DFT results

crystal, space group, case, theory, remark, result, measured
Ge5PbSi3Zr, P1, -, PET-OMat-S (machine-learned potential), -, shear modulus (Hill average) 20.00 GPa; Young's modulus (Hill average) 53.39 GPa; Poisson's ratio (Hill average) 0.335; longitudinal speed of sound in a polycrystal 3.812 km/s; transverse speed of sound in a polycrystal 1.901 km/s; elastic Debye temperature 225.3 K, -
O10SbTaV2, Pm, -, LDA, -, theoretical band gap 1.28 eV, -
TiSn2PtS8, P2/m, -2.25% uniaxial strain along [100], LDA, -, theoretical band gap 0.00 eV, -
Ga2InNSb2, P3m1, -, PET-OMat-S (machine-learned potential), -, lowest optical phonon at the zone centre (negative if imaginary) 25.52 cm⁻¹, -
CsKAs2F12, P-1, -, PET-MAD-S 1.6 (machine-learned potential), -, energy of formation -2.67 eV/atom, -
Al2Ba, Fd-3m, -, PW91, -, volume 25.9 Å³/atom, -
C3Si5, P-43m, biaxially strained by +3% in the (001) plane, PBE, -, volume 13.2 Å³/atom, -
cubic perovskite KNbO3, -, -, PBEsol0, -, theoretical band gap 3.36 eV, -
wurtzite BN, -, -, PBE, -, lowest optical phonon at the zone centre (negative if imaginary) 474.3 cm⁻¹; mean electronic relative permittivity 4.555; long-wavelength refractive index (mean over directions) 2.134; birefringence (extraordinary less ordinary index) 0.037, "BN (hexagonal layered (hBN), P63/mmc): size of the birefringence 0.9 (single crystal, at 250 nm, optically negative, imaging spectroscopic ellipsometry); BN (phase not stated): electronic permittivity 4.5, refractive index 2.117 (at 589 nm, 4-coordinate polymorph)"
Al4PAsSb2, P3m1, on the lattice of Ga4PAsSb2, PBEsol, without LO-TO splitting, top optical phonon 428 cm-1, -
AsPF10, P-1, -, PBE+D3(BJ), -, volume 13.4 Å³/atom, -
nevskite (BiSe), P-3m1, biaxially strained by -3% in the (0001) plane, PBE+D3(BJ), -, "mean in-plane stress, positive in tension -2.344 GPa", -
Al3As4Ga, P-3m1, biaxially strained by -1.2% in the (11-20) plane, PET-MAD-S 1.6 (machine-learned potential), -, volume 18.3 Å³/atom, -
Ga4SnSiO10, Amm2, -, SevenNet-0+D3(BJ) (machine-learned potential), -, lowest optical phonon at the zone centre (negative if imaginary) 78.37 cm⁻¹, -
Cl2Se3, P21/c, -, HSE06@PBE, -, theoretical smallest direct gap 2.397 eV, -
matlockite-type BrCaH, -, -, PBE+D3, without LO-TO splitting, top optical phonon 1014 cm-1, -